8H-SiC (No. 186), biaxial ε∥ = +0.5%, (0001) plane / PBEsol+D3 / theoretical smallest direct gap 2.742 eV; vs experiment: unstrained SiC (3C, F-43m): smallest direct gap = 5.8 eV (X5v-X1c critical point transition, assigned with band calculation, reflectivity)
Ca2SCl2 (P-3m1) / rev-vdW-DF2 / theoretical smallest direct gap 4.091 eV
CaZn₄Se₄Te (No. 44) / DSH+SOC / theoretical smallest direct gap 2.308 eV
Ba₂V₂O₇ (No. 12) / r2SCAN-L / theoretical smallest direct gap 3.498 eV; vs experiment: Ba2V2O7 (P-1): band gap = 3.09 eV (powder, UV-visible absorption edge)
Li₂Tl₂STe₃ (No. 5), biaxial ε∥ = -1%, (001) plane / evGW@r2SCAN / theoretical smallest direct gap 1.669 eV
In3AlSb4 (R3m) / GW (G0W0@r2SCAN) / theoretical smallest direct gap 0.770 eV
CsNbCl₆ (No. 148), at 8 GPa / HSE06 hybrid DFT / theoretical smallest direct gap 3.333 eV
CsAuCaTe2 (Cmme) / r2SCANh / theoretical smallest direct gap 2.794 eV
RbK2TlBr4 (P2/m), +3.6% biaxial strain in the (001) plane / DFT-LDA / theoretical smallest direct gap 3.501 eV
InB4N5 (I-4m2) / SG4 / theoretical smallest direct gap 1.469 eV
tetragonal AgGaS₂, uniaxial strain ε = +2.4% along [110] / HSE06 hybrid DFT / theoretical smallest direct gap 2.233 eV / strain energy Es 2.440 meV/atom / uniaxial tensile stress (negative in compression) 1.484 GPa; vs experiment: unstrained AgGaS2 (chalcopyrite, I-42d): band gap = 2.75 eV
NaMgAt₃ (No. 194), at 3 GPa / HSE06 hybrid DFT / theoretical smallest direct gap 2.099 eV
Zn₃S₂Se (No. 36) / r2SCAN meta-GGA / theoretical smallest direct gap 2.475 eV
InGaAl₂N₄ (No. 121), biaxial ε∥ = -2.4%, (001) plane / HSE06 hybrid DFT / theoretical smallest direct gap 3.210 eV
YInSe₃ (No. 160) / HSE06+D3(BJ) / theoretical smallest direct gap 1.564 eV / directionally averaged hole effective mass (harmonic mean) 0.581 m_0
ordered Ge₀.₅Si₀.₅O₂ (No. 65) / HSEsol / theoretical smallest direct gap 5.180 eV